CdHgTe2 (P3m1) (+1% biaxial strain in the (0001) plane) was studied in TPSS, where its volume per atom equals 36.9 Å³ per atom.
Within LDA, palmierite-type Sr3P2O8 is found to have a theoretical E_gap of 5.82 eV.
Within PBE, SiGeO4 (P21/c) (+1.5% biaxial strain in the (001) plane) is found to have a m_h* (harmonic average over directions) of 1.382 m0, a strain energy per atom of 4.715 meV per atom and a ⟨σ_∥⟩ (tension positive) of 5.864 GPa.
AlBNAs (P-6m2, no. 187) (under 1.5 GPa) was studied in PBE+D3, where its lowest ω_opt(Γ) (< 0 if imaginary) equals 39.71 cm-1.
K2TaNbO6 (P4/mmm, no. 123) (+1.8% shear deformation between [001] and [100]) was studied in PBE (remark: doubtful), where its electron band mass equals 0.39 m0.
Within PET-MAD-S 1.6+D3(BJ) (machine-learned potential), InTe (P63/mmc, no. 194) ((0001) plane strained biaxially by -1.2%) (remark: without LO-TO splitting) is found to have a maximum zone-center phonon frequency (no LO-TO splitting) of 212 cm-1.
Within PBE, Ga2Al3BN6 (Cm) is found to have a m_h* (harmonic average over directions) of 0.693 m0.
CsCl-type ZrCu was studied in CHGNet 0.3.0 (machine-learned potential), where its volume per atom equals 17.6 Å³ per atom.
Ni2AuSn (Fm-3m, no. 225) was studied in PET-OMat-S (machine-learned potential), where its polycrystalline shear modulus in the Voigt-Reuss-Hill approximation equals 21.83 GPa, its polycrystalline Young's modulus (Hill) equals 62.39 GPa, its elastic tensor component C11 equals 149.0 GPa, its elastic tensor component C12 equals 144.1 GPa, its elastic tensor component C44 equals 61.53 GPa and its isotropic Poisson ratio (VRH) equals 0.429.
ordered HgS0.5Se0.5 (R-3m, no. 166) was studied in PW91, where its E_form equals -0.22 eV/atom.
Within PBEsol, Pb2HfNbO6 (P4/mmm, no. 123) ((110) plane strained biaxially by +1.2%) is found to have a volume per atom of 13.7 Å³ per atom.
Within PBE0@PBE, YAlO3 (C2/m, no. 12) is found to have a theoretical lowest direct band-gap energy E_dir of 6.728 eV.
LiAsVO4 (Cmcm) was studied in PBE+U, where its volume per atom equals 11.5 Å³ per atom.
δ-WN (P-6m2) (+2.4% uniaxial strain along [1-100]) was studied in LDA, where its volume per atom equals 10.0 Å³ per atom. In the lab, unstrained WN (P-6m2) shows a volume of 10.23 Å³/atom (diffraction).
Within PBEsol, a nanosheet of BaIn2Te4 (at the lattice parameters of BaBi2Te4) is found to have an electron band mass of 0.30 m0.
Nb2MnB2 (P4/mbm) (spins ferromagnetic) was studied in PBEsol, where its E_form equals -0.70 eV/atom.